Calculated properties

1. Ba2H3I (11-20) surface in P-3m1, 8.9 Å thick film: HSE VBM depth below vacuum 4.42 eV
2. ordered HgS0.5Se0.25Te0.25 in I-42m, substitutional Bi impurity at the Te site (Bi_{Te}), sublattice concentration 1/4: r²SCAN substitution energy E_sub 1.31 eV
3. BaBi3 (311) surface in Pm-3m, 7.6 Å thick film: HSE (remark: doubtful) density of states N(E) averaged over approximately EF ± 0.2 eV 0.416 states/eV per atom
4. TaPd2 in I4/mmm: r2SCAN+SOC formation energy -0.45 eV per atom
5. HfTiBi (100) surface in Pnma, 10.9 Å thick film: rev-vdW-DF2 work function 3.21 eV
6. BaAg2IrF8 in P2/m: r2SCAN+D3(BJ)-ATM density of states N(E) averaged over approximately EF ± 0.4 eV 0.304 states/eV per atom, spin polarization near the Fermi level -55.18 %, maximum site-projected spin moment 0.543 μB
7. TaW2Mo in Imm2: GGA-PBEsol density of states N(E) averaged over approximately EF ± 0.4 eV 0.424 states/eV per atom
8. MnFeSi2 in P4/mmm, neutral Si-on-Fe antisite, 32-atom cell: HSE12 (remark: doubtful: a missing or small moment may come from starting with too little spin, or none) density of states N(E) averaged over approximately EF ± 0.4 eV 0.164 states/eV per atom
9. RhRu3Ni2 in Pm: SOGGA density of states N(E) averaged over approximately EF ± 0.4 eV 1.339 states/eV per atom
10. Hf2Zr2CN (100) surface in Cmmm, 15.1 Å thick film: r²SCAN calculated band gap 0.00 eV
11. Pd5SnSe2, isolated sheet: GGA-PBEsol work function 4.77 eV
12. Cd2ZnSSe2 in Pm, neutral interstitial Zn (Zn_{i}), 48-atom simulation cell, with respect to the elemental phases: r2SCAN+D3(BJ)-ATM (remark: doubtful: it includes the strain energy of another functional's geometry) E_f 2.24 eV
13. CdHg4S2Se3 in Imm2, (100) surface, 8.5 Å film: r²SCAN electron affinity 4.73 eV
14. RhAu3Cu4 in C2/m, (100) surface, 8.0 Å film: N12 work function 4.49 eV
15. NaMgSb in P4/nmm: r²SCAN atomic volume 27.4 Å^3/atom [expt.: volume = 27.57 Å³/atom (diffraction)]
16. Sn2HgS3 (100) surface in I4/mmm, 8.1 Å thick film: DFT-LDA VBM depth below vacuum 5.09 eV
17. WRu2Zn (110) surface in P4/mmm, 4.3 Å thick film: HSE density of states N(E) averaged over approximately EF ± 0.2 eV 0.592 states/eV per atom
18. TiHfCN in P4mm, substitutional P impurity at the C site (P_{C}) (site 1 of 3), sublattice concentration 1/12: GGA-PBEsol density of states N(E) averaged over approximately EF ± 0.4 eV 0.308 states/eV per atom
19. La4Zn3Bi8 in Fmm2, neutral interstitial La (La_{i}), 30-atom simulation cell, with respect to the elemental phases: vdW-DF3-opt2 (remark: doubtful: it includes the strain energy of another functional's geometry) E_f 1.40 eV
20. Zr5NbB3C2 in C2/m: MACE-MPA-0 (machine-learned potential) atomic volume 14.8 Å^3/atom
21. Sn5HgSe6 in C2/m: GGA-PBEsol density of states N(E) averaged over approximately EF ± 0.4 eV 0.311 states/eV per atom
22. WRu5 (10-10) surface in P-62m, 8.2 Å thick film: GGA-PBEsol surface formation energy 3.64 J/m²
23. YLuO3 (0001) surface in R-3, 5.0 Å thick film: HSE calculated Eg (direct) 3.567 eV
24. SnGe2 in Pmm2, neutral interstitial F (F_{i}), 24 atoms/cell: BLYP density of states N(E) averaged over approximately EF ± 0.4 eV 0.139 states/eV per atom